First-principles data

Within WC, RhPt3Zn4 (P4/mmm) (strained +4.5% in shear between [100] and [001]) is found to have a mean density of states in a window of roughly ±0.2 eV centred on EF of 0.220 states/eV per atom. Within PET-OMat-S (machine-learned potential), ordered Si0.5Ge0.25Sn0.25 (Fmm2) (pressure: 1 GPa) is found to have an atomic volume of 25.7 Å3/atom. BaSiP2O8 (C2/m) (uniaxial ε_[010] = -3%, ε⊥ = 0) was studied in PET-OMAD-S+D3(BJ) (machine-learned potential), where its strain energy equals 10.78 meV/atom and its uniaxial stress σ (positive in tension) equals -9.701 GPa. Within TPSSh, Tl2ZrF6 (P-3m1) (at 7.5 GPa) is found to have a computed band gap Eg of 5.32 eV. Within SevenNet-0 (machine-learned potential), MgRuCoSi (F-43m) (remark: without LO-TO splitting) is found to have an ω_max(Γ) of 346 cm-1. MgAg2SiSe4 (I-42m) (+1.5% uniaxial strain along [001]) was studied in PET-MAD-S 1.6 (machine-learned potential), where its frequency of the lowest Γ-point optical mode (negative values denote imaginary frequencies) equals 45.07 cm-1. RuAuO3 (Pmmm) was studied in MACE-MPA-0 (machine-learned potential) (remark: doubtful: it relaxed to a cell whose proportions differ from the given one's by over 8%), where its frequency of the lowest Γ-point optical mode (negative values denote imaginary frequencies) equals 95.69 cm-1. Within PBEsol, TaCu6Al (P4/mmm) is found to have a computed band gap Eg of 0.00 eV. Within PBEsol, Cu2ZnSiS2Se2 (C2) is found to have a computed band gap Eg of 0.81 eV. Within PET-MAD-S 1.6 (machine-learned potential), ordered Cd0.75Zn0.25S (P-43m) is found to have an atomic volume of 23.8 Å3/atom. Within PET-OMat-S (machine-learned potential), SrSe3 (P-421m) is found to have a modulus of rigidity (Hill average) of 18.88 GPa, a Young's modulus (Voigt–Reuss–Hill average) of 47.58 GPa, a single-crystal elastic constant C11 of 55.99 GPa, a single-crystal elastic constant C12 of 36.77 GPa, a single-crystal elastic constant C13 of 15.36 GPa and a single-crystal elastic constant C33 of 54.49 GPa. ordered Mg0.4Hg0.6S0.8Se0.2 (R3m) was studied in r²SCAN+SOC, where its me* equals 0.09 m_e. Within HSE06, Li2MgThTe4 (P2/m) is found to have a computed minimum direct band gap of 1.548 eV, a modulus of rigidity (Hill average) of 18.50 GPa, a Young's modulus (Voigt–Reuss–Hill average) of 46.87 GPa, an isotropic Poisson ratio (VRH) of 0.267, a longitudinal sound velocity vl (polycrystalline) of 3.194 km/s and an isotropic aggregate VS of 1.801 km/s. Within PBEsol, K2PbSnCl6 (R3) is found to have a ΔEf of -1.49 eV atom⁻¹. Within PBEsol, lead dioxide (PbO2) (C2/m) is found to have a frequency of the lowest Γ-point optical mode (negative values denote imaginary frequencies) of 72.73 cm-1. ScCuOTe (P4/nmm) was studied in PBEsol, where its atomic volume equals 16.4 Å3/atom. Pd7Hg (Fm-3m) was studied in r2SCAN, where its computed band gap Eg equals 0.00 eV. Within optPBE-vdW, ordered Ga0.2Al0.8As0.6Sb0.4 (R3m) is found to have a mh* (harmonic average over directions) of 0.167 m_e. Within r²SCAN+D3(BJ), HfVI6 (P-31m) (remark: not the ground state) is found to have a mass per unit volume of 5.426 g/cc, a mean NN distance of 2.833 Å, an a of 7.211 Å, a lattice parameter c of 6.734 Å and an avg. NN distance at the Hf site (6 neighbors) of 2.842 Å. ordered Ti0.75Zr0.25Ru (Pmmm) was studied in PET-MAD-S 1.6 (machine-learned potential) (remark: without LO-TO splitting), where its ω_max(Γ) equals 268 cm-1. Li2AlInSeS3 (P1) was studied in r2SCAN, where its me* equals 0.37 m_e. Within MACE-MPA-0 (machine-learned potential), NaBeAs (P-6m2) is found to have an atomic volume of 19.1 Å3/atom. As measured, NaBeAs (P63/mmc) has a volume of 18.85 Å³/atom (diffraction). Within PET-OMat-S (machine-learned potential), ordered Ga1.5Al0.5NP (P3m1) is found to have a ΔEf of -0.31 eV atom⁻¹. TiPdCuIn (F-43m) was studied in PBEsol, where its single-crystal elastic constant C44 equals 81.44 GPa, its orientationally averaged unscreened plasma frequency equals 3.169 eV, its ρ × λ (directional average) equals 17.84 10⁻¹⁶ Ω m² and its isotropic Poisson ratio (VRH) equals 0.388.